Q: What does GGA-PBEsol give for trigonal ordered Cd₀.₅Zn₀.₅O (P3m1)?
A: The lattice parameter a is 3.373 Å, the unit-cell edge length c is 5.631 Å, the mass per unit volume is 6.279 g cm⁻³, the average nearest-neighbor distance is 2.016 Å and the shortest nearest-neighbor distance is 1.938 Å.

Q: What does GGA-PBE give for orthorhombic CaPbTi₂O₆ (Pmm2)?
A: The lattice parameter a is 3.750 Å, the b-axis length is 7.623 Å, the unit-cell edge length c is 4.748 Å, the mass per unit volume is 5.370 g cm⁻³, the average nearest-neighbor distance is 1.973 Å and the average distance d_avg from Ca to the 8 nearest atoms is 2.529 Å.

Q: What does GGA-PBEsol give for sulfur at the tellurium position (S_Te) (next to 3 Cd and 1 Mg) in trigonal MgCd₅Se₃Te₃ (P3m1) (substitution level 1/9)?
A: The lattice parameter a is 4.415 Å, the unit-cell edge length c is 21.60 Å, the avg. dopant–NN distance (4 neighbors) is 2.526 Å and the ΔV/V (per-atom volumes) is -1.914 %.

When Nb3Ga (Pm-3n) is measured, a = 5.171 Å (experimental column of Table I).
Q: What does r²SCAN give for A15 Nb₃Ga (Pm-3n)?
A: The lattice parameter a is 5.160 Å.

Q: What does GGA-PBEsol give for monoclinic In₃Ga₂AlN₆ (Cm)?
A: The lattice parameter a is 12.33 Å, the b-axis length is 3.332 Å, the unit-cell edge length c is 7.966 Å and the angle between the a and c axes of the conventional cell is 105.2 degrees.

Task: estimate the GGA-PBE result for SnGe13Si2 (P3m1).
Answer: lattice parameter a 4.076 Å and unit-cell edge length c 26.80 Å

Q: What does GGA-PBE give for tetragonal PtPd₂ (I4/mmm)?
A: The lattice parameter a is 2.788 Å and the unit-cell edge length c is 11.86 Å.

Task: estimate the GGA-PBEsol result for nitrogen at the oxygen position (N_O) (next to 1 I) in rhombohedral ordered RbO₃I₀.₅Br₀.₅ (R3m) (4.17% N doping).
Answer: lattice parameter a 6.256 Å, unit-cell edge length c 15.96 Å, d_avg (doped site to nearest atom) 1.909 Å and ΔV/V (per-atom volumes) 0.448 %